DFT results

Calculations on ordered ZnSn<sub>0.5</sub>Ge<sub>0.5</sub>N<sub>2</sub> (space group I-4) (under uniaxial strain of +1% in the [001] direction) with DFT-HSE06 yield a calculated smallest direct gap of 1.991 eV. Calculations on Sr2PbO4 (space group P21/m) with MS-B86bl yield a formation energy of -1.80 eV/atom. As measured, Sr2PbO4 (Pbam) has a formation enthalpy of -1565 kJ/mol, or -2.317 eV/atom (powder, 298.15 K, isoperibol solution calorimetry in 6M HCl). With PET-OMAD-S (machine-learned potential), we obtain for Al1 B1 P2 (space group Cm) a bulk modulus of 110 GPa. With GW (G₀W₀@r2SCAN), we obtain for Br1 Cl1 Cu1 Li4 N1 (space group Imm2) a calculated smallest direct gap of 2.127 eV. With DFT (LDA), we obtain for Ag3 Al1 (space group R-3m) (remark: doubtful) a density of states within about 0.2 eV of the Fermi level of 0.258 states/eV per atom and a mean Fermi velocity of 10.16 10⁵ m/s. Calculations on ordered MoS<sub>1.75</sub>Te<sub>0.25</sub> (space group R3m) with GFN1-xTB (tight binding) yield a density of states within about 0.4 eV of the Fermi level of 0.741 states/eV per atom. Calculations on SnGe (space group P-3m1) (at 2 GPa) with optB88-vdW yield a lowest optical phonon at the zone centre (negative if imaginary) of 31.98 cm⁻¹. Calculations on ordered ZrS<sub>1.5</sub>Te<sub>0.5</sub> (space group P3m1) (in the Pt<sub>2</sub>S<sub>3</sub>Te lattice) with HSE06+D3(BJ) (remark: doubtful: it relaxed to a cell whose proportions differ from the given one's by over 8%) yield a calculated band gap of 0.00 eV. With PBE0, we obtain for InGaS2 (space group R3m) (-2% biaxial strain in the (0001) plane) a calculated band gap of 3.09 eV. With DFT-HSE06, we obtain for Hf1 Nb5 Pd2 (space group Immm) (-1% isotropic strain within the (100) plane) a volume of 17.4 Å³/atom. Calculations on Rh1 Sb1 Zr1 (space group F-43m) with DFT-PBEsol yield a Poisson's ratio (Hill average) of 0.304, a longitudinal speed of sound in a polycrystal of 5.329 km/s, a transverse speed of sound in a polycrystal of 2.827 km/s and an elastic Debye temperature of 344.6 K. With MGGAC, we obtain for ordered In<sub>0.25</sub>Ga<sub>0.5</sub>Al<sub>0.25</sub>Sb (space group P3m1) a hole mass (harmonic mean over directions) of 0.212 m_e.